Computed values

Crystal & Symmetry & System & Functional & Remark & Result & measured \\
\hline
trigonal Mn2SbBr & P3m1 & - & DFT-HSE06 & - & net magnetic moment μ 0.00 μB/atom & - \\
double perovskite La2CrFeO6 & R-3 & - & MACE-MPA-0 (machine-learned potential) & not the ground state & average volume per atom 12.4 Å3/atom & - \\
LaPbAlHfO6 & F-43m & - & DFT-r2SCAN & - & average volume per atom 12.3 Å3/atom & - \\
monoclinic ordered W0.125Mo0.875N & P2/m & (100) in-plane biaxial strain of +0.5% & SevenNet-0 (machine-learned potential) & - & average volume per atom 10.3 Å3/atom & - \\
cubic HfSe2 & Fm-3m & - & PET-OMat-S (machine-learned potential) & - & average volume per atom 23.6 Å3/atom & - \\
tetragonal Cu2ZnHfS4 & I-4 & uniaxial strain ε = +2% along [110] & PET-OMAD-S (machine-learned potential) & - & average volume per atom 19.3 Å3/atom & - \\
4H-CdI2 & - & - & SevenNet-l3i5+D3(BJ) (machine-learned potential) & - & average volume per atom 35.6 Å3/atom & CdI2 (P3m1): volume 35.47 Å³/atom (diffraction) \\
δ-TiH2 & Fm-3m & at 1.5 GPa & DFT-PBE & - & a-axis lattice constant 4.407 angstrom; mass density 3.871 g/cm3; mean nearest-neighbour distance 1.908 angstrom; shortest Ti nearest-neighbour distance 1.908 angstrom; longest Ti bond length in the first coordination shell 1.908 angstrom; volumetric strain -1.041 % & TiH2 (Fm-3m) at ambient pressure: a = 4.465 Å (diffraction); TiH2 (fcc, Fm-3m) at ambient pressure: density 3.75 g/cm³ \\
cubic BiF3 & - & - & DFT-r2SCAN & - & average volume per atom 11.6 Å3/atom & volume 12.09 Å³/atom (295 K, diffraction) \\
cubic Sc2Os2O7 & Fd-3m & - & SevenNet-0 (machine-learned potential) & - & frequency of the lowest Γ-point optical mode (negative values denote imaginary frequencies) 84.10 1/cm & - \\
monoclinic CoPd2NiGe4 & Pm & uniaxial strain ε = +0.75% along [001] & DFT (LDA) & - & longest Ni bond length in the first coordination shell 2.885 angstrom; average transverse strain -0.269 % & - \\
hexagonal Ga2AlN3 & P63mc & - & DFT (LDA) & - & calculated energy band gap 2.33 eV & Ga2AlN3 (alloy, P63mc): band gap 4.09 eV (film, photoluminescence peak) \\